Compound, Space group, Case, expt., Method, Remark, Result
ThCr2Si2-type Rh2BaAs2, -, [001] axis strained uniaxially by +2%, "unstrained Rh2BaAs2 (tetragonal ThCr2Si2 type, I4/mmm): a = 4.056, c = 12.797 Å (293 K, single crystal X-ray diffraction)", r2SCAN, -, a 4.032 Å; cell parameter along the c axis 13.29 Å; volumetric mass density 7.575 g cm⁻³; avg. NN distance rNN 2.648 Å; shortest As–X distance (X in the first shell) 2.448 Å; maximum first-shell bond length around arsenic 2.448 Å
SnSi2, Pmna, -, -, r2SCAN, -, calculated VBM–CBM gap 0.00 eV
HgSnSTe, I-4m2, -, -, r2SCAN+rVV10, -, average volume per atom 26.0 Å³/atom
Hg7MgS4Se4, P3m1, -, -, PET-OMat-S (machine-learned potential), -, heat of formation -0.30 eV/atom
NiPtZr2Si2, R3m, -, -, PBEsol, doubtful, total (electronic + ionic) dielectric constant 23.0
AuRuMn2Sb2, P-4m2, -, -, mBEEF, -, net magnetization 1.32 μ_B/atom
CuNi2RuFe2, C2, uud spin arrangement, -, r2SCAN, -, calculated VBM–CBM gap 0.00 eV
Ca4As2HBr, R-3m, -, -, SCAN, -, heat of formation -1.37 eV/atom
HfC12, Fm-3m, -, -, HSE06, -, density of electronic states g(E) within roughly 0.4 eV on either side of the Fermi level 0.272 states/eV per atom
Sn2GaNi4Sb, I4/mmm, -, -, r2SCAN+rVV10, -, average volume per atom 16.7 Å³/atom
SiGe9, I-4m2, -, -, MACE-MPA-0 (machine-learned potential), -, VRH shear modulus G 43.28 GPa; aggregate Young's modulus Y (VRH) 108.9 GPa; single-crystal elastic constant C11 140.8 GPa; single-crystal elastic constant C12 29.57 GPa; single-crystal elastic constant C13 54.87 GPa; single-crystal elastic constant C33 116.0 GPa
Nb6TaZr, Amm2, -, -, r2SCAN, -, a 4.640 Å; lattice parameter b 6.724 Å; cell parameter along the c axis 9.528 Å; volumetric mass density 9.267 g cm⁻³; avg. NN distance rNN 2.839 Å
Ga3AlAu4Te8, P1, -, -, M06-2X, -, calculated VBM–CBM gap 3.79 eV
HfNi2Si, Pmma, -, -, r2SCAN, -, heat of formation -0.60 eV/atom
AgOsSc2, P4/mmm, -, -, vdW-DF-cx, -, calculated VBM–CBM gap 0.00 eV
In2MoNaF6, P4/mmm, "P4/mmm ordering, 33% unlike pairs", -, TPSSh, doubtful: it includes the strain energy of another functional's geometry, energy difference ΔE with respect to the Fm-3m ordered configuration 68.03 meV atom⁻¹
bismuth trifluoride, Cmcm, -, -, HSEsol, -, calculated minimum direct energy gap 6.276 eV; median of the energy distribution of optical transitions 9.484 eV
C40 TaSi2, P6422, +0.75% biaxial strain in the (0001) plane, "unstrained TaSi2 (hexagonal, P6222): a = 4.784, c = 6.57 Å, density 9.07 g/cm³ (X-ray density)", r2SCAN, -, a 4.819 Å; cell parameter along the c axis 6.539 Å; volumetric mass density 8.982 g cm⁻³; avg. NN distance rNN 2.567 Å; shortest Ta–X distance (X in the first shell) 2.606 Å; maximum first-shell bond length around tantalum 2.855 Å
Ru3Co2Rh3, Pmm2, at 2.5 GPa, -, PBEsol, -, average volume per atom 12.6 Å³/atom
antimony selenobromide, P6_3mc, -, -, rev-vdW-DF2, -, VRH shear modulus G 13.18 GPa; aggregate Young's modulus Y (VRH) 33.42 GPa; single-crystal elastic constant C11 55.54 GPa; single-crystal elastic constant C12 21.76 GPa; single-crystal elastic constant C13 12.25 GPa
CdPb6S7, I4/mmm, (001)-plane biaxial strain: +0.5%, -, r2SCAN, -, energy difference ΔE with respect to the unstrained lattice 0.469 meV atom⁻¹; avg. in-plane stress (+ = tension) 0.661 GPa
BiSnAu2In, C2/m, -, -, PBEsol, -, density of electronic states g(E) within roughly 0.2 eV on either side of the Fermi level 0.392 states/eV per atom
Nb2N, I41/amd, -, Nb2N (Co2N type): formation enthalpy -59.4 kcal/mol (298 K), PET-OMat-S (machine-learned potential), -, heat of formation -0.80 eV/atom
BiLaZn2O6, R-3, -, -, HSE06, -, calculated minimum direct energy gap 3.476 eV
Ga2Co2Ir2MnHf, P-4m2, -, -, PBEsol, -, density of electronic states g(E) within roughly 0.2 eV on either side of the Fermi level 0.235 states/eV per atom; DOS spin polarization near EF 60.98 %; largest single-site spin moment (m_max) 3.054 Bohr magnetons; magnetocrystalline anisotropy energy (positive for an easy axis) -0.102 meV atom⁻¹; Ku -1.211 MJ/m³; orbital contribution to the magnetic moment of the most magnetic element 0.055 Bohr magnetons
Mg2Ga2S5, P-3m1, +2% biaxial strain in the (0001) plane, -, sX-LDA, -, calculated minimum direct energy gap 1.823 eV; energy difference ΔE with respect to the unstrained lattice 6.519 meV atom⁻¹; avg. in-plane stress (+ = tension) 2.985 GPa
BaIn6Al2, P4/mmm, -, -, r2SCAN+SOC, -, heat of formation -0.13 eV/atom
PbH4, I-43m, -, -, HSE06+D3, -, volumetric mass density 3.708 g cm⁻³; avg. NN distance rNN 1.749 Å; average distance from the Pb site to its 4 nearest neighbors 1.749 Å
BiInS3, R3m, on the lattice of BiInSe3, "BiInS3 (Pnma): band gap 1.3 eV (film, 500 nm, optical absorption)", rVV10, -, calculated VBM–CBM gap 0.94 eV
Cr6C5, C2/m, -, -, r2SCAN, -, bulk modulus K 220 GPa
magnesium pyrosulfate, P-1, -, -, PBEsol, -, a 4.925 Å; lattice parameter b 6.952 Å; cell parameter along the c axis 8.294 Å; volumetric mass density 2.442 g cm⁻³; avg. NN distance rNN 1.527 Å
Ga3Zn, P4/mmm, [110] axis strained uniaxially by +0.5%, -, WC, -, density of electronic states g(E) within roughly 0.2 eV on either side of the Fermi level 0.401 states/eV per atom; ⟨vF⟩ 11.69 10⁵ m/s